First-principles data

When ordered AlSb₀.₈P₀.₂ (C2) is calculated with r2SCAN+rVV10, the total magnetic moment per atom is 0.00 Bohr magnetons per atom.

When YMnTe₃ (P1̄) is calculated with r2SCAN+rVV10, the calculated direct gap E_g^dir is 0.95 eV.

When MnCo₃Ga₄ (Im3̄m) (spin polarization neglected) is calculated with r2SCAN, the formation enthalpy is -0.05 eV per atom.

When MoTcO5 (P-62m) is calculated with r2SCAN+U, the average volume per atom is 15.0 A^3/atom.

When Y2Zn2TaN5 (P21/m) is calculated with r2SCAN+rVV10, the calculated direct gap E_g^dir is 2.12 eV.

When Ba3Fe6O6(AsO3)2(AsO4)2 (P-1) is calculated with r2SCAN+U, the compression modulus is 33 GPa.

Experimentally, PtGa2 (Fm-3m) has a volume of 17.21 Å³/atom (diffraction). We ran r2SCAN on PtGa₂ (P6̄2m) and found that its average volume per atom is 16.1 A^3/atom.

We ran r2SCAN on ThNi2Al3 (P6/mmm) and found that its average volume per atom is 16.4 A^3/atom.

We ran r2SCAN+rVV10 on MgSi₂Se₅ (C2/m) and found that its calculated E_gap is 2.46 eV.

When GaTiN₂ (Amm2) is calculated with r2SCAN, the total magnetic moment per atom is 0.00 Bohr magnetons per atom.

We ran r2SCAN+U on Cu₃Mg₂AlO₈ (P4₃32) and found that its maximum local moment m_max is 1.01 Bohr magnetons, its μ_0M_s is 0.00 T and its energy by which FM order is favored over the best competing order is -2.9 meV per magnetic atom.

When AlSi (Cmmm) is calculated with r2SCAN, the formation enthalpy is 0.10 eV per atom.

When the (111) surface plane of GeTcO₄ (P2₁/c) is calculated with r2SCAN, the IP is 6.17 eV.

When the (112) surface plane of MgB₂C₂ (Cmce) is calculated with r2SCAN, the E_surf is 1.87 J m⁻².

When tetragonal MnFeAs is calculated with r2SCAN, the compression modulus is 97 GPa.

We ran r2SCAN+rVV10 on Cu2Sn3SiN4 (P21) and found that its ρ is 5.25 g cm⁻³, its decomposition energy (negative if stable) is 129 meV per atom, its E_coh is 4.47 eV per atom and its electronic density of states at the Fermi level N(E_F) is 0.19 per eV per atom.